PBE predicts that a neutral Si vacancy (site 1 of 6) in SnSi3Ge4 (P3m1) (48-atom cell) (remark: doubtful) has a net spin moment of the cell of 0.306 μB and a largest spin moment on one atom of 0.032 μB.
RPBE gives the (0001) face of beta-N4Si3 (5.8 Å thick) an ionization potential of 6.0 eV.
LDA gives W4Ge3Si5 (Amm2) a density of states within about 0.4 eV of the Fermi level of 0.185 states/eV per atom.
vdW-DF2 gives a sheet of 2H-S2W (2 layers thick) a cleavage energy of 0.3 J/m2.
PBE0@PBE gives a sheet of AgSbBr4 (P2/m) (3 layers) a calculated band gap of 3.4 eV.
rev-vdW-DF2 predicts that a sheet of GeSb2Te4 (R3m) (1 layer thick) has a calculated band gap of 0.4 eV.
LDA predicts that an As_S center in a sheet of ordered AlSe0.5S0.5 (1 out of 8) has an ionization potential of 5.5 eV.
PET-MAD-S 1.6 (machine-learned potential) gives cotunnite-type F2Pb a volume of 16 Å³/atom. As measured, F2Pb (Pnma) has a volume of 16.01 Å³/atom (diffraction).
PBE gives the (11-20) face of ordered CdS0.5Se0.5 (P3m1) (6.4 Å thick) a surface energy of 0.3 J/m2.
RPBE predicts that a P_Si center (next to 4 Sn) in GeSi3Sn2 (Imm2) (1 out of 15) (remark: doubtful: it includes the strain energy of another functional's geometry) has a substitution energy of 0.0 eV.
PBE+D4 predicts that body-centered cubic Sr has a volume of 56 Å³/atom. In the lab, Sr (Fm-3m) shows a volume of 56.32 Å³/atom (diffraction).
PBE0@PBE gives a sheet of ordered In0.5Ga0.5S (R3m) (3 layers thick) a calculated smallest direct gap of 2.499 eV.
PBEsol gives the (100) face of Al2As3Ga (I-4m2) (8.0 Å thick) a surface energy of 0.8 J/m2.
SevenNet-l3i5 (machine-learned potential) predicts that TiZrSi4 (Pm) has a volume of 16 Å³/atom.
PBEsol gives Nb8C3N3 (C222) a density of states within about 0.4 eV of the Fermi level of 0.446 states/eV per atom.
LDA gives N4O3ScSi3Y (Cmm2) (remark: doubtful: it includes the strain energy of another functional's geometry) an energy of mixing from Y2Si3N4O3 and Sc2Si3N4O3 in the P-421m structure of 3.593 meV/atom.
r2SCAN predicts that ordered Hf0.5Ti0.5Si (Pmn2_1) has a lattice constant a of 3.698 Å, a lattice constant b of 6.686 Å and a lattice constant c of 5.127 Å.
r2SCAN gives AlB2-type B2Cr a density of states within about 0.4 eV of the Fermi level of 0.474 states/eV per atom and a largest spin moment on one atom of 2.073 μB. When it is measured, the ordered moment is 0.5 μB (for Cr, in a cycloidal order, by neutron scattering, on a very thin sample).
PBE gives In substituting for Cd in BaCdAsF (P4/nmm) (1 in 8) a substitution energy of 0.9 eV.
MACE-MPA-0 (machine-learned potential) gives a neutral Vac_Te center in S2SeSn2Te (P3m1) (24 atoms per supercell, pure elements as reference) (remark: doubtful: it includes the strain energy of another functional's geometry) a formation energy of 0.4 eV.
PBE gives the (11-20) face of CZr (R3m) (8.2 Å thick) a surface energy of 1.8 J/m2. As measured, CZr (Fm-3m) has a mean surface energy of 0.9 J/m².
RPBE gives Al2In2S3Se3 (C2) (remark: doubtful: it includes the strain energy of another functional's geometry) an energy of mixing from InAlS3 and InAlSe3 in the R32 structure of 7.470 meV/atom.
HSE06@PBE predicts that a neutral Vac_Mg center in GeMgN2 (P3m1) (cell size N_atoms = 36) has a calculated widest gap near the Fermi level of 1.185 eV, a calculated gap between filled and empty levels of 1.185 eV and a largest spin moment on one atom of 0.205 μB. Measurements on GeMgN2 (Pna21) find a band gap of 4.28 eV (film, optical transmittance).
HSE06 predicts that alpha-cristobalite O2Si has a calculated smallest direct gap of 7.361 eV. Experiment gives O2Si (P42/mnm) an optical gap of 8.75 eV (single crystal, 290 K, optical absorption threshold).